DFT results

Crystal & Symmetry & System & Method & Remark & Result & lab value \\
\hline
L12 LaSn3 & Pm-3m & - & PBEsol & - & a-axis lattice constant 4.734 Å & a = 4.778 Å (polycrystal, powder X-ray diffraction) \\
SiCl$_{2}$* dissociation to SiCl* + Cl* on Si-terminated IrSi(011) (cell axes ordered b < a < c) & - & - & harmonic transition-state theory on rev-vdW-DF2 & this method missed its lab check on barriers & log10(k$_{1}$/s⁻¹), forward step, T = 200 °C 9.1; log10(k$_{1}$/s⁻¹), forward step, T = 300 °C 9.8; log10(k$_{1}$/s⁻¹), forward step, T = 400 °C 10.2; common logarithm of the rate constant of the back reaction in s⁻¹ per site, at 300 °C and unit coverages 9.2; log10 of the reactive sticking coefficient at 300 °C 0.0 & - \\
gas-phase dissociative electron attachment e⁻ + Ta(OEt)2 → Ta(OEt) + OEt⁻ & - & - & B2GP-PLYP-D3(BJ)//ωB97X-D3(BJ) & not checked against measurements; a ground state's spin is unsure; spin-contaminated & thermochemical threshold at 0 K 4.03 eV & - \\
hydroxylated monoclinic HfO$_{2}$($\bar{1}$11) surface (2.3 terminal OH/nm², 2.3 bridging OH/nm²) & - & C atom (in C8H11O2Si; bonded to 3 H and O; one of 2 alike) of the adsorbed product of the step O-H* + SiPh(OMe)3 → O-SiPh(OMe)2* + MeOH, coverage = 0.76/nm2 & PBEsol ΔSCF on r2SCAN+rVV10 geometries & its lab check passed, but had no case like this; the product may have lower forms & C 1s core ionization energy (relative to the vacuum level of the surface with no adsorbate, calibrated using one experimental peak) 290.91 eV & - \\
the reaction PtCl2(CO)2* → PtCl2(CO)* + CO* on Si-terminated PtSi(011) (axes b < a < c) & - & - & harmonic transition-state theory on optB88-vdW//rev-vdW-DF2 & the same calculation in rev-vdW-DF2 missed its lab check on barriers; it probably has a faster way to split; only an estimate, as no saddle converged & common logarithm of the rate constant of the back reaction in s⁻¹ per site, at 300 °C and unit coverages 7.7; log10 of the reactive sticking coefficient at 300 °C 0.0 & - \\
Pt(111) with 5.6 Cl per nm² on its terrace & - & etch step *PtCl + *Cl → PtCl2(g) (the Pt is an adatom, and takes Cl from the terrace), 1.07 nm² cell & transition-state theory on RPBE//r2SCAN+rVV10 & not checked against measurements; its electronic state is in doubt; the products lie above the transition state; the saddle may be that of another motion & log10(k/s⁻¹) for barrier crossing at 25 °C 11.0; log10(k/s⁻¹) for barrier crossing at 250 °C 11.7; log10(k/s⁻¹) for barrier crossing at 600 °C 12.1 & - \\
gas-phase reaction Si(nBu)(NMe2)3 → SiH(NMe2)3 + C4H8 & - & C4H8: 1-butene & ωB97M(2)//PBE0-D3(BJ) & not checked against measurements & ΔrH(298 K) 121.3 kJ mol⁻¹ & - \\
NO adlayer on the Al/Sc-terminated Al$_{3}$Sc(111) surface & - & A = 1.16 nm² & RPBE//rev-vdW-DF2 & not checked against measurements; at best metastable in rev-vdW-DF2 & E$_{ads}$ per adsorbate at 6.9 nm⁻² (average, negative = bound) -1.92 eV & - \\
monoclinic ZrO2 & P21/c & Re on Zr's site, net spin 0 μB at charge -3 and 1 μB at charge -4, in a metastable form at charge -3 & HISS & one charge is never the lowest (negative U); a lower electronic state was found; such barriers missed their lab check, and real ones can be far lower & classical barrier to electron trapping by the defect in charge state -3, from configuration-coordinate curves 0.02 eV; Marcus barrier height for electron trapping at the defect with charge -3 0.02 eV & - \\
gas-phase reaction Rh(allyl)(CO)2 + NH3 → Rh(NH2)(CO)2 + propene & - & - & PBE0-D3(BJ) & not checked against measurements; the saddle lies below the separated products; the barrier from the reactants' complex may be much higher & ΔH‡ (298 K), one step, relative to separated reactants 64.9 kJ mol⁻¹; S(TS) − ΣS(separated reactants) at 298 K and 1 bar, one step -149 J/(mol K) & - \\
C54 TiSi2(001) under a thin melt-quenched SiC layer & - & layer of 45 atoms per nm², mean of 2 samples, 157 Å² surface cell, with a the shortest axis and c the longest & PBEsol + Boltzmann transport & the same calculation in r2SCAN missed its lab check on pure metals; a learned potential made the layer; the bare face reconstructs in this cell & complement of the specularity parameter, 1 - p (0 for specular scattering) 0.779; direction-averaged (ρ − ρ$_{bulk}$)·d per surface of a thick film 12.85 μΩ cm nm; thickness-normalised excess resistivity Δρ·d for one surface of a thick film, current in the [100] direction 14.29 μΩ cm nm; thickness-normalised excess resistivity Δρ·d for one surface of a thick film, current in the [010] direction 11.40 μΩ cm nm & - \\
the reaction CH3NH* → CH2NH* + H* on Si-terminated TaSi2(10-12) & - & - & r2SCAN+rVV10//rev-vdW-DF2 & not checked against measurements; the surface itself rearranges & ΔE$_{rxn}$ (species adsorbed separately) 0.38 eV & - \\